{"formula": "Fe", "sg": "Fm-3m, No. 225", "xc": "r2SCAN", "remark": "doubtful", "average DOS within approximately ±0.2 eV of the Fermi level [states/eV per atom]": 1.593, "mean Fermi velocity ⟨v_F⟩ [10⁵ m/s]": 3.791, "Voigt–Reuss–Hill shear modulus [GPa]": 184.3, "isotropic Young's modulus in the Voigt–Reuss–Hill (VRH) scheme [GPa]": 463.0, "second-order elastic constant C11 [GPa]": 457.1, "second-order elastic constant C12 [GPa]": 245.7, "observed": "Fe (Im-3m): shear modulus = 81 GPa (industrial pure iron); Fe (bcc, Im-3m): Young's modulus = 200 GPa (average)"}
{"formula": "KLaTi2O6", "sg": "Fm-3m, No. 225", "case": "at the lattice parameters of KLaHf2O6", "xc": "MACE-MPA-0 (machine-learned potential)", "isotropic aggregate V_P [km s⁻¹]": 6.278, "transverse elastic wave velocity in the polycrystal [km s⁻¹]": 3.807, "Debye characteristic temperature from elastic data [K]": 519.4}
{"formula": "MnFeCo3Pd3", "sg": "Pmmm, No. 47", "case": "[100], [001] shear strain component = +4.5%", "xc": "PW91", "average DOS within approximately ±0.2 eV of the Fermi level [states/eV per atom]": 1.129, "spin polarisation near the Fermi level [%]": -16.76, "maximum site-projected spin moment [μB]": 2.997}
{"formula": "SiSn", "sg": "Cm", "case": "+3% biaxial strain in the (001) plane", "xc": "PBEsol", "remark": "doubtful", "strain energy [meV/atom]": 7.714}
{"formula": "GeSiO4", "sg": "Cc, No. 9", "xc": "PBEsol", "formation energy per atom [eV/atom]": -2.27}
{"formula": "ScNi4Ge2", "sg": "P4_2/mnm, No. 136", "xc": "PBE", "formation energy per atom [eV/atom]": -0.50}
{"formula": "MgZnTe2O8", "sg": "P2, No. 3", "xc": "PET-OMat-S (machine-learned potential)", "Voigt–Reuss–Hill shear modulus [GPa]": 62.99, "isotropic Young's modulus in the Voigt–Reuss–Hill (VRH) scheme [GPa]": 161.3, "Poisson's ratio ν_H in the Hill approximation": 0.281, "isotropic aggregate V_P [km s⁻¹]": 6.048, "transverse elastic wave velocity in the polycrystal [km s⁻¹]": 3.339, "Debye characteristic temperature from elastic data [K]": 489.6}
{"formula": "3R-MoSSe", "sg": "R3m", "case": "-3% biaxial strain in the (0001) plane", "xc": "r2SCAN+D3(BJ)", "remark": "without LO-TO splitting", "highest-frequency Γ mode without LO–TO splitting [cm-1]": 456, "observed": "MoSSe (Janus 2H-type monolayer, P3m1): highest zone-centre phonon = 444 cm⁻¹ (monolayer, 10 K, Raman)"}
{"formula": "NaCaLaI6", "sg": "P312, No. 149", "xc": "PET-MAD-S 1.6 (machine-learned potential)", "second-order elastic constant C44 [GPa]": 11.95}
{"formula": "m-HfO2", "case": "under biaxial strain of -1.5% in the (010) plane", "xc": "PBE", "average in-plane stress (σ_xx + σ_yy)/2 (tensile > 0) [GPa]": -4.029}
{"formula": "Sn2GeSiO8", "sg": "C2/m, No. 12", "xc": "LDA", "unit-cell edge length a [angstrom]": 8.996, "lattice parameter b [angstrom]": 5.985, "c-axis lattice parameter [angstrom]": 4.518, "mass density [g/cc]": 6.365, "avg. NN distance r_NN [angstrom]": 1.849, "β (conventional cell) [°]": 91.08}
{"formula": "NbC", "sg": "P6_3/mmc, No. 194", "case": "at the lattice parameters of NbN", "xc": "r2SCAN", "average DOS within approximately ±0.2 eV of the Fermi level [states/eV per atom]": 0.542, "mean Fermi velocity ⟨v_F⟩ [10⁵ m/s]": 4.359}
{"formula": "TiPTe3", "sg": "R-3", "xc": "PBE+D3(BJ)", "formation energy per atom [eV/atom]": -0.25}
{"formula": "Cu2InGaO4", "sg": "P-3m1, No. 164", "xc": "PBE+D3", "Voigt–Reuss–Hill shear modulus [GPa]": 41.03, "isotropic Young's modulus in the Voigt–Reuss–Hill (VRH) scheme [GPa]": 111.6, "second-order elastic constant C11 [GPa]": 173.5, "second-order elastic constant C12 [GPa]": 77.50, "second-order elastic constant C13 [GPa]": 96.93}
{"formula": "SiGe7", "sg": "Pmm2, No. 25", "xc": "PBEsol+D3(BJ)", "cell volume per atom [Å^3/atom]": 22.1}
{"formula": "TiAl2", "sg": "Cmcm, No. 63", "xc": "PBE", "average DOS within approximately ±0.2 eV of the Fermi level [states/eV per atom]": 0.717}